Within rSCAN, Ge2SSe (P4/mmm, #123) is found to have a calculated electronic band gap of 0.00 eV. Experimentally, Ge2SSe (alloy, Pnma) has a band gap of 1.38 eV (polarised absorption and photoreflectance).

HfN (P63/mmc) (started as P63/mmc) was studied in HSE06 hybrid DFT, where its calculated electronic band gap equals 0.00 eV. Measurements on HfN (Fm-3m) find a band gap of 0 eV (a metal, no gap).

Within DFT-LDA, InHf4C2As (P-6m2, #187) is found to have a calculated electronic band gap of 0.00 eV.

ScGeNO2 (Imma, #74) (on the lattice of ScTiNO2) was studied in HSE06 hybrid DFT, where its calculated electronic band gap equals 2.00 eV.

ZrTeS2 (Pm, #6) (+3% biaxial strain in the (001) plane) was studied in HSE06+D3(BJ), where its calculated electronic band gap equals 1.00 eV.

IrTi (Pm-3m, #221) (at 8 GPa) was studied in HSE06 hybrid DFT, where its calculated electronic band gap equals 0.00 eV. As measured, IrTi (phase not stated) at ambient pressure has a band gap of 0 eV (a metal, no gap).

Mo3CAs (Cmcm, #63) (+1.5% biaxial strain in the (001) plane) was studied in HSE06 hybrid DFT, where its calculated electronic band gap equals 0.00 eV.

Within HSE06+D3, YOBr (P4/nmm, #129) (on the lattice of SbOBr) is found to have a calculated electronic band gap of 5.91 eV.

FeLa2LiO6 (R-3, #148) (-2% biaxial strain in the (11-20) plane) was studied in HSE06 hybrid DFT (remark: not the ground state), where its calculated electronic band gap equals 2.50 eV.

Within RS-DDH, XeC2O4F2 (C2/m, #12) (at 1 GPa) is found to have a calculated electronic band gap of 7.05 eV.

Ni2Ge3Si (Aem2, #39) (at 3 GPa) was studied in r2SCAN meta-GGA, where its calculated electronic band gap equals 0.00 eV.

Within sX-LDA, NbSbO5 (P4/nmm) is found to have a calculated electronic band gap of 3.65 eV.

Ga5IrU (P4/mmm, #123) (+1% uniaxial strain along [100]) was studied in DFT-LDA, where its calculated electronic band gap equals 0.00 eV.

Within r2SCAN-L, CdHg3Se3Te (Amm2) (on the lattice of MgHg3Se3Te) is found to have a calculated electronic band gap of 0.00 eV.

Within DFT (PBEsol), CoZr4N5 (I4/m) (no spin) is found to have a calculated electronic band gap of 0.00 eV.

Within HSE06 hybrid DFT, Sr4SeTe3 (Cmmm, #65) (on the lattice of Ca4SeTe3) is found to have a calculated electronic band gap of 1.88 eV.

Within HSE06 hybrid DFT, trigonal BaSi2 (-0.8% uniaxial strain along [11-20]) is found to have a calculated electronic band gap of 0.00 eV. Experiment gives unstrained BaSi2 (phase not stated) a band gap of 1.3 eV (approximate value).

NiMnBaP2 (I-4m2, #119) (+1.5% shear strain between [001] and [100]) was studied in r2SCAN meta-GGA, where its calculated electronic band gap equals 0.00 eV.

Within DFT-LDA, Ag3AsO3 (R3c, #161) (+0.75% biaxial strain in the (0001) plane) is found to have a calculated electronic band gap of 1.92 eV.

Within DFT (PBEsol), ZrB12 (Fm-3m, #225) (-1% biaxial strain in the (001) plane) is found to have a calculated electronic band gap of 0.00 eV. Experiment gives unstrained ZrB12 (Fm-3m) a band gap of 0 eV (a metal, no gap).

Within DFT (PBEsol), In3Zr2Hf3 (Immm, #71) (on the lattice of Hf3Ti2In3) is found to have a calculated electronic band gap of 0.00 eV.

Ti5S4Se6 (Cm, #8) (Cm order with 50% unlike pairs) was studied in TM, where its calculated electronic band gap equals 0.00 eV.

Within M05-2X, Sb2Te3 (P-3m1, #164) (+2% uniaxial strain along [1-100]) (remark: doubtful) is found to have a calculated electronic band gap of 2.39 eV. When unstrained Sb2Te3 (rhombohedral, R-3m) is measured, the band gap is 0.3 eV.

Pb3SSe2 (P-3m1) (-0.75% biaxial strain in the (0001) plane) was studied in PBEsol0, where its calculated electronic band gap equals 1.07 eV.